Calculated properties

In the lab, PbS0.5Se0.5 (alloy, Fm-3m) at ambient pressure shows a band gap of 0.33 eV (300 K). Pb2SSe (space group I41/amd) (at 2 GPa) was studied in r²SCAN+SOC, where its calculated band gap equals 0.00 eV.
In the lab, MgO2 (Pa-3) shows an optical gap of 4.41 eV (nanostructure, UV-Vis absorption). Within EV93, cubic MgO2 is found to have a calculated band gap of 4.31 eV.